| compound | space group | method | average volume per atom [Å3/atom] | lab value |
|---|---|---|---|---|
| Nb2V4O9 | P31 | r2SCAN | 10.7 | - |
| monoclinic F<sub>8</sub>TeTi | P2<sub>1</sub>/c | r2SCAN+rVV10 | 13.8 | - |
| orthorhombic H<sub>3</sub>NiTi | Cmcm | r2SCAN | 6.8 | - |
| ScB3S6 | P-6 | r2SCAN+rVV10 | 21.2 | - |
| rhombohedral Al<sub>4</sub>Cs<sub>4</sub>Si<sub>19</sub> | R3c | LAK | 22.6 | - |
| Ni2In-type strontium difluoride | - | r2SCAN | 14.0 | SrF2 (Fm-3m): volume 16.26 Å³/atom (diffraction) |
| monoclinic CuO<sub>6</sub>Pt<sub>2</sub>Sc | P2 | r2SCAN | 11.2 | - |
| monoclinic CoInZn<sub>2</sub> | P2<sub>1</sub> | r2SCAN | 16.3 | - |
| CaCoH3 | Pm-3m | r2SCAN | 8.8 | - |
| orthorhombic In<sub>2</sub>MnSeTe<sub>3</sub> | Pmm2 | r2SCAN+rVV10 | 33.2 | - |
| FeO | C2/c | HSE06 | 10.2 | FeO (R-3m): volume 10.07 Å³/atom (8 K, diffraction) |
| Ni3PdSb3 | P63mc | r2SCAN | 17.2 | - |
| triclinic Cu<sub>2</sub>O<sub>5</sub>Ti<sub>2</sub> | P-1 | r2SCAN | 11.9 | - |
| monoclinic gadolinium orthotantalate | P2<sub>1</sub>/c | r2SCAN | 12.7 | GdTaO4 (P2/c): volume 12.61 Å³/atom (diffraction) |
| rhombohedral CoCuO<sub>4</sub>V | R3 | r2SCAN+U+rVV10 | 13.5 | - |
| CoSb2O4 | P42/mbc | HSE06 | 15.6 | - |
| tetragonal CdFe<sub>4</sub>O<sub>12</sub>Sr<sub>3</sub> | I4/mmm | r2SCAN | 11.1 | - |
| monoclinic tungsten(V) oxide | P2/m | r2SCAN+U | 13.4 | - |
| SrNbVO6 | P21/c | r2SCAN | 13.9 | - |
| cubic RhSbSe | P2<sub>1</sub>3 | r2SCAN+rVV10 | 19.9 | - |
| monoclinic AlHfO<sub>6</sub>V | P2<sub>1</sub>/c | r2SCAN | 13.2 | - |
| orthorhombic Ge<sub>2</sub>SnZr | Cmcm | r2SCAN | 20.2 | - |
| triclinic CrF<sub>7</sub>V | P-1 | r2SCAN+U+rVV10 | 11.7 | - |
| monoclinic MoNb<sub>2</sub>O<sub>6</sub> | P2/c | r2SCAN | 11.3 | - |